cubic calcium sulfide (space group Fm-3m), constrained to the CaSe lattice; DFT-PBE (remark: without LO-TO splitting); top optical phonon 152 cm-1; vs observed: unstrained CaS (Fm-3m): highest zone-centre phonon 229 cm⁻¹ (single crystal, infrared reflection)
tetragonal Pt6ZnSi (space group P4/mmm); MACE-MPA-0 (machine-learned potential) (remark: without LO-TO splitting); top optical phonon 187 cm-1
monoclinic Ge4SSeTe2 (space group P2/m); DFT-PBE (remark: without LO-TO splitting); top optical phonon 172 cm-1
lead selenide, ultrathin sheet; DFT-PBEsol (remark: without LO-TO splitting); top optical phonon 199 cm-1
4H-germanium carbide (space group P63mc), under biaxial strain of +1% in the (0001) plane; MACE-MPA-0 (machine-learned potential) (remark: without LO-TO splitting); top optical phonon 681 cm-1
rhombohedral scandium oxide (space group R-3c), -3% [1-100] uniaxial strain; rigid-ion Morse (force field) (remark: without LO-TO splitting); top optical phonon 772 cm-1; vs observed: unstrained Sc2O3 (Ia-3): highest zone-centre phonon 669 cm⁻¹ (powder, Raman)
tetragonal CsSnI2Br (space group P4/mmm); MACE-MPA-0+D3(BJ) (machine-learned potential) (remark: without LO-TO splitting); top optical phonon 74 cm-1
orthorhombic InBPSb (space group Pmm2); DFT-PBE (remark: without LO-TO splitting); top optical phonon 737 cm-1
L10 AuCu (space group P4/mmm), under biaxial strain of -2% in the (001) plane; EAM (force field) (remark: doubtful: it relaxed to a cell whose proportions differ from the given one's by over 8%; without LO-TO splitting); top optical phonon 194 cm-1
cubic potassium magnesium hydride (space group Pm-3m), under biaxial strain of +1.5% in the (001) plane; DFT-PBE (remark: without LO-TO splitting); top optical phonon 1190 cm-1
NaSrP (space group P-62m), +1% biaxial strain in the (0001) plane; PET-MAD-S 1.6 (machine-learned potential) (remark: without LO-TO splitting); top optical phonon 251 cm-1
LaAuO2 (space group R-3m); DFT-PBEsol (remark: without LO-TO splitting); top optical phonon 636 cm-1
niobium diselenide, ultrathin sheet, constrained to the NbS2 lattice; PET-OMAD-S (machine-learned potential) (remark: without LO-TO splitting); top optical phonon 317 cm-1
rhombohedral Bi2TeO6 (space group R-3); MACE-MPA-0 (machine-learned potential) (remark: without LO-TO splitting); top optical phonon 673 cm-1
HfCrN2 (space group P4/mmm); PET-OMat-S (machine-learned potential) (remark: without LO-TO splitting); top optical phonon 517 cm-1
hexagonal YAl2P (space group P6222); PET-OMat-S (machine-learned potential) (remark: without LO-TO splitting); top optical phonon 446 cm-1